First-principles data

Tersoff (force field) run on ordered Si0.25Ge0.75 in P3m1, biaxially strained by +0.75% in the (0001) plane finished: E_strained − E_unstrained = 1.462 meV/atom, average of the two in-plane principal stresses (tension taken as positive) = 1.409 GPa
GGA-PBEsol run on fcc copper finished: elastic modulus C44 = 91.03 GPa, Poisson's ratio (Hill) = 0.342, longitudinal sound velocity vl (polycrystalline) = 5.125 km/s, transverse elastic wave velocity in the polycrystal = 2.514 km/s, θD from elastic constants = 372.9 K [measured: C44 = 75.39 GPa (single crystal, 300 K), Poisson's ratio = 0.35 (annealed), longitudinal speed of sound = 4760 m/s (298 K, annealed), transverse speed of sound = 2270 m/s (298 K, rolled), Debye temperature = 315 K (3-layer polytype, calorimetric, Debye curve fitted where Cm = half of 3R)]
GGA-PBEsol run on ordered Sn0.625Si0.375 in P-43m finished: HV (empirical estimate) = 4.749 GPa, longitudinal sound velocity vl (polycrystalline) = 4.453 km/s, transverse elastic wave velocity in the polycrystal = 2.532 km/s, θD from elastic constants = 273.8 K
HSEsol run on titanium orthosilicate in P-6m2, uniaxially strained by +1% along [1-100] finished: calculated energy band gap = 5.75 eV
GGA-PBEsol run on Ga4Al2P5As in Cm, biaxially strained by +2% in the (001) plane finished: calculated energy band gap = 1.06 eV
GGA-PBE run on rubidium tetrachloropalladate in P4/mmm finished: calculated lowest direct bandgap = 1.569 eV
GGA-PBE run on wurtzite GaP in P63mc, +2.4% uniaxial strain along [11-20] finished: E_strained − E_unstrained = 4.771 meV/atom, uniaxial stress (+ tensile, − compressive) = 3.011 GPa
GGA-PBE run on Sr2AsNbO6 in P4/mmm finished: mean atomic volume = 13.6 Å3/atom
PBE+U run on thallium manganese oxide (Tl6MnO4) in P6_3mc finished: mean atomic volume = 28.5 Å3/atom
GGA-PBE run on FeCr2S2Se2 in C2/m, +0.8% biaxial strain in the (001) plane finished: average DOS within approximately ±0.2 eV of the Fermi level = 0.536 states/eV per atom, spin polarization around the Fermi energy = 84.84 %, largest local magnetic moment (spin contribution) = 3.018 Bohr magnetons, E_strained − E_unstrained = 0.552 meV/atom, average of the two in-plane principal stresses (tension taken as positive) = 0.952 GPa
CHGNet 0.3.0 (machine-learned potential) run on lithium iron hafnium oxide (LiFeHf2O6) in Amm2 (remark: not the ground state; without LO-TO splitting) finished: highest Γ-point phonon frequency = 841 1/cm
LDA run on CrVTe4 in P-6m2 finished: largest local magnetic moment (spin contribution) = 0.702 Bohr magnetons
GGA-PBEsol run on B2 MgGd in Pm-3m finished: mean Fermi velocity ⟨vF⟩ = 2.700 10⁵ m/s, G_Hill = 20.93 GPa, Young's modulus (Voigt–Reuss–Hill average) = 53.54 GPa, elastic modulus C11 = 49.85 GPa, elastic modulus C12 = 35.62 GPa, elastic modulus C44 = 41.46 GPa
LAK run on intermetallic GaZn2 in I4/mmm, in the GaAl2 lattice finished: average DOS within approximately ±0.2 eV of the Fermi level = 0.290 states/eV per atom
GGA-PBEsol run on lithium tantalate in Cmcm, (100) in-plane biaxial strain of -3%, no out-of-plane cell relaxation (remark: without LO-TO splitting) finished: highest Γ-point phonon frequency = 913 1/cm
PBE+U run on SrMn2Si2O7 in Cmcm finished: total magnetic moment per atom = 0.00 μB/atom